Simulation summary

PBE+U run on KInCr2F10 in Pmma finished: heat of formation = -2.89 eV atom⁻¹
rev-vdW-DF2 run on MnI2 in C2/m finished: ρ = 5.234 g/cm3, average nearest-neighbour interatomic distance = 2.876 Å, lattice constant a = 7.114 Å, cell parameter along the b axis = 4.083 Å, c-axis lattice parameter = 6.745 Å, lattice angle β of the conventional cell = 90.19 deg; vs observed: MnI2 (P-3m1): density = 5.01 g/cm³
GFN1-xTB (tight binding) run on ordered AlP0.75As0.25 in No. 8, ε_biax = +2.4% in the (001) plane finished: volume per atom = 22.0 Å3/atom
PBE+D3(BJ) run on ReMo2WS8 in No. 156, ε_biax = +0.75% in the (0001) plane finished: total magnetic moment per atom = 0.03 μ_B/atom
GGA-PBE run on TiPdZn2 in P4/mmm, on the lattice of TiNiZn2 finished: electronic density of states near the Fermi level (within about 0.2 eV) = 0.737 states/eV per atom, ⟨vF⟩ = 3.764 10⁵ m/s
PBE+D3(BJ) run on ordered InSe0.5S0.5 in No. 187, ε_biax = -0.75% in the (0001) plane finished: calculated direct band gap = 0.641 eV
r²SCAN run on hcp Ni in No. 194, at 4.5 GPa finished: electronic density of states near the Fermi level (within about 0.2 eV) = 1.567 states/eV per atom, spin polarization around the Fermi energy = -81.35 %, maximum local spin moment = 0.771 Bohr magnetons; vs observed: Ni (Fm-3m) at ambient pressure: ordered moment = 0.62 μB (for Ni, neutron scattering)
LDA run on epsilon-InSe finished: bulk modulus B0 = 29 GPa; vs observed: InSe (3-layer polytype, R3m): bulk modulus = 35 GPa (ultrasonic measurement)